{"formula": "PVO4", "sg": "Cmmm", "case": "on the lattice of PNbO4", "xc": "DFT-LDA", "density of states N(E) averaged over approximately EF ± 0.2 eV [states/eV per atom]": 0.387, "spin polarisation in the vicinity of the Fermi level [%]": 79.70, "largest local magnetic moment (spin contribution) [μB]": 1.152, "experiment": "unstrained PVO4 (Cmcm): ordered moment = 0.8 μB (for V, 2 K, neutron powder diffraction)"}
{"formula": "rock-salt InN", "sg": "Fm-3m", "xc": "optB88-vdW", "remark": "doubtful", "density of states N(E) averaged over approximately EF ± 0.2 eV [states/eV per atom]": 0.032}
{"formula": "Fe6GaSb", "sg": "P-6m2", "case": "magnetic moments reversed on every other (0001) plane", "xc": "GGA-PBEsol", "density of states N(E) averaged over approximately EF ± 0.2 eV [states/eV per atom]": 1.023, "spin polarisation in the vicinity of the Fermi level [%]": 4.71, "largest local magnetic moment (spin contribution) [μB]": 2.074}
{"formula": "CoPt3Al6", "sg": "P3m1", "case": "+2.4% equibiaxial strain in (0001), other strain components zero", "xc": "LAK", "density of states N(E) averaged over approximately EF ± 0.2 eV [states/eV per atom]": 0.338}
{"formula": "GeTeS4", "sg": "Cmmm", "xc": "WC", "density of states N(E) averaged over approximately EF ± 0.2 eV [states/eV per atom]": 0.336}
{"formula": "Sn2Pb3Si3", "sg": "R3m", "case": "-1% biaxial strain in the (0001) plane", "xc": "GGA-PBEsol", "density of states N(E) averaged over approximately EF ± 0.2 eV [states/eV per atom]": 0.126, "energy difference ΔE with respect to the unstrained lattice [meV per atom]": 1.792, "average of the two in-plane principal stresses (tension taken as positive) [GPa]": -0.924}
{"formula": "NbMoAs2", "sg": "P-6m2", "case": "+2.4% [1-100]/[11-20] shear strain", "xc": "GGA-PBEsol", "density of states N(E) averaged over approximately EF ± 0.2 eV [states/eV per atom]": 0.702, "energy difference ΔE with respect to the unstrained lattice [meV per atom]": 1.917, "shearing stress [GPa]": 1.587}
{"formula": "beta-Sn", "case": "+2% (001) biaxial strain", "xc": "PW91", "density of states N(E) averaged over approximately EF ± 0.2 eV [states/eV per atom]": 0.531, "mean Fermi velocity ⟨vF⟩ [10⁵ m/s]": 12.10, "energy difference ΔE with respect to the unstrained lattice [meV per atom]": 7.002, "average of the two in-plane principal stresses (tension taken as positive) [GPa]": 1.773}